compound  space group  method  volume [Å³/atom]  experiment
KAuS  No. 62  r2SCAN+rVV10  29.4  KAuS (Cmcm): volume 26.89 Å³/atom (diffraction)
HgZn3BeSe5  P1  r2SCAN+rVV10  22.5  -
Lu₅Zr₂TiN₈  No. 12  DFT (r2SCAN)  12.4  -
Bi₃SiS₆  No. 36  r2SCAN+rVV10  24.7  -
LiAlSiS4  P-42c  r2SCAN+rVV10  25.7  -
LiWN₂  No. 194  DFT (r2SCAN)  9.6  -
BaSr2BiF4  P4/mmm  DFT (r2SCAN)  22.4  -
Pb₄MnTi₃O₁₂  No. 107  DFT (r2SCAN)  12.5  -
Ba₂CdTaO₆  No. 225  r2SCAN+D3  14.6  -
SrPt₂As₂  No. 139  DFT (r2SCAN)  20.6  -
trititanium pentaoxide (Ti₃O₅)  No. 12  DFT (r2SCAN)  11.6  volume 10.93 Å³/atom (diffraction)
breithauptite (nickel monoantimonide)  No. 194  DFT (r2SCAN)  17.1  volume 17.22 Å³/atom (diffraction)
Cs₂Rh₂AlAs₂Te₂  No. 115  DFT (r2SCAN)  29.3  -
CsSrAsSe₄  No. 19  r2SCAN+rVV10  31.8  -
MgZn₂O₃  No. 71  DFT (r2SCAN)  9.6  -
GaGeO₂N  No. 12  DFT (r2SCAN)  10.6  -
Rb₃ScTe₃  No. 12  DFT (r2SCAN)  46.3  -
Cs₂RbKHf₂Mo₂N₈  No. 4  hybrid DFT (HSE06)  20.5  -
BaRu₄B₄  No. 86  DFT (r2SCAN)  13.1  -
sodium hydride (NaH)  No. 194  DFT (r2SCAN)  13.9  NaH (Fm-3m): volume 14.53 Å³/atom (diffraction)
AgCrVO3F3  P212121  r2SCAN+U  12.5  -
ZnAl₂GeN₄  No. 82  DFT (r2SCAN)  10.8  -
KInTe₂  No. 140  r2SCAN+rVV10  34.0  volume 33.78 Å³/atom (296 K, diffraction)
AlSi2C2N  Pmn21  DFT (r2SCAN)  10.4  -